First-principles data

NaAg2Br2I [P3m1] / DFT-PBE / conduction-band effective mass: 0.23 m₀
Cu2InGaO4 [P2/m] / DFT-PBEsol / ρ_calc: 6.349 g/cm^3 / ⟨dNN⟩: 1.892 angstrom / lattice parameter along the a axis: 5.467 angstrom / unit-cell edge length b: 3.136 angstrom / length of lattice vector c: 6.024 angstrom / conventional-cell β: 108.0 °
In6Te3SeS2, sheet / HSE06@PBE (remark: doubtful) / conduction band minimum below the vacuum level: 4.09 eV
Ba₂ZrPbO₆ [Fm-3m, no. 225] / r2SCAN+rVV10 / conduction-band effective mass: 0.37 m₀
InGaAl2O6 [R3], +4.5% uniaxial strain along [1-100] / DFT-PBE / E_strain: 15.38 meV/atom / longitudinal stress in uniaxial tension (+) or compression (−): 10.43 GPa
WMo₂ [C2/m, no. 12], (001) biaxial strain, ε = -2% / DFT-PBEsol / atomic volume: 15.1 A^3/atom
CuSbSe₂ [R-3m, no. 166] / DFT-PBEsol (remark: without LO-TO splitting) / ω_max(Γ): 168 cm^-1 [expt.: CuSbSe2 (Pnma): highest zone-centre phonon = 223.1 cm⁻¹ (film, far-infrared FTIR)]
AuCu3-type MgPd₃ / DFT (LDA) (remark: doubtful) / Fermi velocity averaged over the Fermi surface: 3.450 10⁵ m/s
BiMnTe₃ [C2/m, no. 12] / DFT (LDA) (remark: doubtful: it includes the strain energy of another functional's geometry) / formation energy per atom: 0.00 eV atom⁻¹
Eu₃Tl₄Si₆ [P-3m1, no. 164] / PBE+U / atomic volume: 26.0 A^3/atom
NaNbS2 [P63/mmc], -3.6% biaxial strain in the (10-10) plane / DFT-r2SCAN / E_strain: 28.46 meV/atom / average in-plane normal stress (+ tensile, − compressive): -7.237 GPa
WMoSe3Te, sheet, +1.5% uniaxial strain in its plane, at right angles to a shortest lattice vector, other dimensions held / DFT-PBEsol (remark: doubtful) / conduction band minimum below the vacuum level: 4.03 eV
Al₅Sb₄As [I-4, no. 82] / HSE06@PBE / calculated band gap: 1.76 eV
VSn₂S₆ [P-3m1, no. 164] / PBE+D3(BJ) / lattice parameter along the a axis: 3.547 angstrom / length of lattice vector c: 16.99 angstrom / ρ_calc: 4.312 g/cm^3 / ⟨dNN⟩: 2.508 angstrom / minimum first-shell distance around S: 2.425 angstrom / distance from S to its farthest first-shell neighbor: 2.551 angstrom
InAg7O4 [R-3m] / MACE-MPA-0 (machine-learned potential) (remark: doubtful: it relaxed to a cell whose proportions differ from the given one's by over 8%; without LO-TO splitting) / ω_max(Γ): 491 cm^-1
AlBNP [P-6m2, no. 187], under uniaxial strain of +2% in the [11-20] direction, other dimensions fixed / HSE06@PBE / calculated smallest valence-to-conduction band gap at the same k-point: 0.867 eV
MgSn2O3, sheet / DFT (LDA) (remark: doubtful) / hole effective mass mh* harmonically averaged over directions: 4.705 m₀
Li₂InCd [Fm-3m, no. 225], under 2 GPa / DFT-PBEsol / lattice parameter along the a axis: 6.482 angstrom / ρ_calc: 5.880 g/cm^3 / ⟨dNN⟩: 2.807 angstrom / ⟨dNN⟩ (Cd site, 8-fold coordination): 2.807 angstrom
Nb2SnO6 [P-3m1] / DFT (LDA) (remark: doubtful: it includes the strain energy of another functional's geometry) / formation energy per atom: -2.56 eV atom⁻¹
PbTaVS6, sheet / DFT-HSE06 / E_vac − E_VBM: 6.43 eV
WMo₃S₃Se₅ [P3m1, no. 156], +2.4% biaxial (0001) strain at constant perpendicular cell length / PBE+D3(BJ) / ⟨dNN⟩: 2.485 angstrom / minimum first-shell distance around S: 2.428 angstrom / distance from S to its farthest first-shell neighbor: 2.434 angstrom
Zn₂SSe [P3m1, no. 156] / DFT-PBEsol / atomic volume: 20.7 A^3/atom
orthorhombic ZnSiN2 [Pna21], +1.5% uniaxial strain along [100], other dimensions held / optB88-vdW / conduction-band effective mass: 0.32 m₀
RhPb [P63/mmc], on the lattice of RhSn / DFT-PBE / lowest ω_opt(Γ) (< 0 if imaginary): 117.4 cm^-1